Bi2ScAlO6 [P4/mmm, #123] (8 GPa) was studied in TPSS, where its electron effective mass equals 0.16 m_0. Experimentally, PbTe (Fm-3m) has a volume of 29.18 Å³/atom (diffraction). Within GGA-PBE, rocksalt PbTe is found to have an average volume per atom of 35.7 Å³ per atom. InGaSb2 [P3m1] was studied in GGA-PBE (remark: doubtful), where its C44 equals 18.30 GPa, its ν_VRH equals 0.261, its Vickers hardness HV from an empirical formula equals 3.387 GPa, its polycrystalline longitudinal sound velocity equals 3.604 km s⁻¹, its polycrystalline transverse sound velocity equals 2.049 km s⁻¹ and its ΘD (elastic) equals 210.9 K. cubic Laves phase LaAl2 [Fd-3m] was studied in GGA-PBEsol, where its softest optical mode frequency at q = 0 (negative if unstable) equals 106.5 cm-1. Within GGA-PBE, ZrTaSiGe [Pmn2_1, #31] (fixed TiTaSiGe cell) is found to have a DOS near EF (about ±0.2 eV) of 0.487 states/eV per atom. ZrMoTi2O8 [C222] was studied in LAK, where its net spin moment equals 0.17 μ_B/atom. When unstrained SiC (4H, P63mc) is measured, the band gap is 3.3 eV (approximate). Within GGA-PBE, 4H-SiC [P6_3mc, #186] (-1% (10-10) biaxial strain) is found to have a calculated band-gap energy of 2.18 eV. CuAu-ordered GaSb0.5As0.5 (+1% (001) biaxial strain) was studied in RPBE+SOC, where its strain energy equals 1.408 meV/atom and its average of the two in-plane principal stresses (tension taken as positive) equals 0.794 GPa. Within HSE06, Pb2ZrTiO6 [I4mm] is found to have a calculated band-gap energy of 3.42 eV. Within r²SCAN, Li2TaNbO6 [C2, #5] (+2% biaxial strain parallel to (100), zero out-of-plane strain) (remark: doubtful) is found to have an electron effective mass of 3.61 m_0. Within r²SCAN, Li5HfNAs2 [P4/mmm, #123] (remark: doubtful: the k-mesh, or the interpolation on it, may be too coarse) is found to have a DOS near EF (about ±0.2 eV) of 0.083 states/eV per atom. Within GGA-PBEsol, Ti4NbC2N3 [R3m, #160] is found to have a ΔHf of -1.45 eV atom⁻¹.